Ag2CO3 (P21/m), -0.75% biaxial strain in the (010) plane | r²SCAN | volume 12.4 Å³/atom; vs expt.: unstrained Ag2CO3 (P21/m): volume 12.57 Å³/atom (diffraction)
LaAuGa2 (R-3m, no. 166), (0001) biaxial strain, ε = -3% | MS-PBEl | volume 21.3 Å³/atom
Zn3Ga2Se6 (R3, no. 146), under uniaxial strain of +1% in the [0001] direction | r²SCAN | volume 24.1 Å³/atom
Ba2TiSnS6 (R-3, no. 148) | LDA | volume 22.6 Å³/atom
RhCu2Al3 (P4/mmm, no. 123) | r²SCAN-L | volume 13.1 Å³/atom
Ga5P4Sb (R3m, no. 160), P = 3 GPa | PET-MAD-S 1.6 (machine-learned potential) | volume 21.0 Å³/atom
SrRuO3 (SRO) (I4/mcm, no. 140), under uniaxial strain of +1% in the [001] direction | mBEEF | volume 12.3 Å³/atom; vs expt.: unstrained SrRuO3 (Pnma): volume 12.08 Å³/atom (diffraction)
RbMgTlF4 (I4mm, no. 107), (001) biaxial strain, ε = -2.4% | LDA | volume 14.7 Å³/atom
GeC (R3m) | GFN1-xTB (tight binding) | volume 12.4 Å³/atom
La2Co2RhNi (C2/m, no. 12) | MACE-MPA-0 (machine-learned potential) | volume 17.2 Å³/atom
HfRhCo4 (F-43m, no. 216) | r²SCAN | volume 12.7 Å³/atom
Cu2CdGeSTe3 (Cm, no. 8) | HISS | volume 26.1 Å³/atom